compound; space group; theory; result; expt.
La4FeSb2S10; Pbcm; r2SCAN+rVV10; formation energy from the elements -1.67 eV/atom; -
Y3Ga5O12; Ia-3d; DFT (r2SCAN); formation energy from the elements -2.81 eV/atom; -
α-tin(II) oxide; -; PET-OMat (a learned potential that was trained on PBE), at its own relaxed structure and not DFT's; formation energy from the elements -1.29 eV/atom; formation enthalpy = -1.48 eV/atom (tetragonal)
LBO (LBO); -; vdW-DF3-opt2; "cell parameter a 8.355 Å; lattice parameter b 7.357 Å; c-axis length 5.216 Å"; a = 8.46, b = 7.381, c = 5.17 Å (248 K, diffraction, on the paper's own axes)